DFT results

When monoclinic In3B4As7 [Cm] (at 2 GPa) is calculated with r²SCAN+rVV10, the mean atomic volume is 21 A^3/atom. When trigonal GeSSe [P3m1] is calculated with PBE+D3(BJ), the mean atomic volume is 21 A^3/atom. We ran PBEsol on tetragonal strontium manganese oxide Sr2MnO4 [I4/mmm] and found that its mean atomic volume is 13 A^3/atom. Experimentally, it has a volume of 12.80 Å³/atom (diffraction). We ran PBE on rhombohedral intermetallic Cu2Co3Ni3 [R-3m] and found that its mean atomic volume is 11 A^3/atom.